First-principles data

* Pb2SnRuO6 (P4/mmm, no. 123): SevenNet-0 (machine-learned potential) atomic volume 13.5 Å³ per atom
* MgZnO2 (P3m1), +1% biaxial strain in the (0001) plane: LDA+U atomic volume 11.5 Å³ per atom
* Pb5S3Te2 (R-3m): MACE-MPA-0 (machine-learned potential) atomic volume 30.4 Å³ per atom
* FeCoB (Fmmm, no. 69): PET-OMat-S (machine-learned potential) enthalpy of formation -0.28 eV/atom
* Ge2Sn3S5Se5 (P3m1): rev-vdW-DF2 enthalpy of formation -0.31 eV/atom
* Ga6P4SbAs (Cm, no. 8): rVV10 effective mass of electrons 0.08 m0
* GaVC2 (P3m1, no. 156), biaxially strained by +2.4% in the (0001) plane: r²SCAN calculated electronic band gap 0.00 eV
* HfZr3N4 (C2/m, no. 12), uniaxially strained by -2% along [100]: r²SCAN electronic density of states near the Fermi level (within about 0.2 eV) 0.307 states/eV per atom, total energy per atom referenced to zero strain 5.292 meV per atom, stress along the uniaxial loading direction (positive for tension) -6.954 GPa
* Cr2Te3 (dichromium tritelluride) (R-3, no. 148): AM05 (remark: doubtful: it includes the strain energy of another functional's geometry) enthalpy of formation -0.10 eV/atom
* WMoS2Se2, two-dimensional structure, +2.25% equibiaxial in-plane strain: optB86b-vdW electron affinity χ 4.45 eV
* SnSiGeO6 (P1, no. 1), biaxially strained by -4.5% in the (001) plane: r²SCAN total energy per atom referenced to zero strain 11.95 meV per atom, direction-averaged in-plane stress σip (positive for tension) -3.179 GPa
* ThAl (Cmcm, no. 63), uniaxially strained by +2.4% along [100]: r²SCAN a 4.596 angstrom, unit-cell parameter b 11.40 angstrom, c 4.148 angstrom, density 7.920 g/cm3, average nearest-neighbor distance ⟨dNN⟩ 2.919 angstrom, minimum first-shell distance around Th 3.198 angstrom [measured: ThAl (Cmcm): a = 4.42 Å (on the paper's own axes); unstrained ThAl (Cmcm): density 8.111 g/cm³ (X-ray density)]
* lonsdaleite-type elemental tin: GFN1-xTB (tight binding) bulk modulus B0 58 GPa [measured: Sn (β, I41/amd): bulk modulus 58.2 GPa (293 K)]
* Ca2TiSnO6 (Fm-3m): MACE-MPA-0+D3(BJ) (machine-learned potential) enthalpy of formation -2.84 eV/atom
* PtPd3Ge2Si2 (Pm, no. 6), at a pressure of 6 GPa: r²SCAN electronic density of states near the Fermi level (within about 0.2 eV) 0.223 states/eV per atom
* TaTiCo6 (P-6m2, no. 187), constrained to the TaVCo6 lattice: DFT-LDA electronic density of states near the Fermi level (within about 0.2 eV) 1.192 states/eV per atom